Simulation summary

Task: estimate the HSE06 hybrid DFT result for monoclinic Zr2Ta2O9 [P2/m].
Answer: calculated E_gap 4.22 eV

Task: estimate the r2SCAN meta-GGA result for Sc2CuGa8 [P4/mmm].
Answer: formation energy -0.38 eV atom⁻¹

Q: What does HSE06 with spin-orbit coupling give for orthorhombic GaOCl [Pca21]?
A: The spin splitting at the bottom of the conduction band with the HSE06 hybrid functional is 0.000 meV, the bandgap calculated using HSE06 with SOC is 4.36 eV, the valence-band-edge spin splitting calculated with HSE06 is 0.000 meV, the linear spin-splitting coefficient at the valence band maximum (HSE06) is 0.02 eV Å, the linear spin-splitting coefficient at the conduction band minimum (HSE06) is 0.01 eV Å and the direct–fundamental bandgap difference ΔE_g in HSE06 with SOC is 0.00 eV.

Task: estimate the r2SCAN meta-GGA result for the (1 1 4) surface plane of tetragonal Sc3CoGa11 [P4/mmm] (spin-paired calculation).
Answer: surface energy 1.07 J/m2

Q: What does HSE06 hybrid DFT give for orthorhombic PbAl2Te4 [Cccm]?
A: The calculated E_g (direct) is 2.10 eV.

Task: estimate the r2SCAN meta-GGA result for Cs2Rb3KTa2O8 [R3].
Answer: electronic part of the relative permittivity (ε_el) 2.56, frequency of the softest optical mode at the Brillouin-zone center 24 cm^-1 and highest zone-centre phonon wavenumber with the longitudinal-optical (LO) correction 841 cm^-1

Task: estimate the full matrix elements in PBEsol, on HSE06's bands result for trigonal GaSiAsSe [P-3m1].
Answer: hole mobility μ_h (full matrix elements) 270 cm²/(V s)

Q: What does r²SCAN+rVV10 give for half-Heusler ZrNiSn [F-43m]?
A: The volume is 18.9 Å³/atom.
Experimentally, ZrNiSn (F-43m) has a volume of 18.91 Å³/atom (diffraction).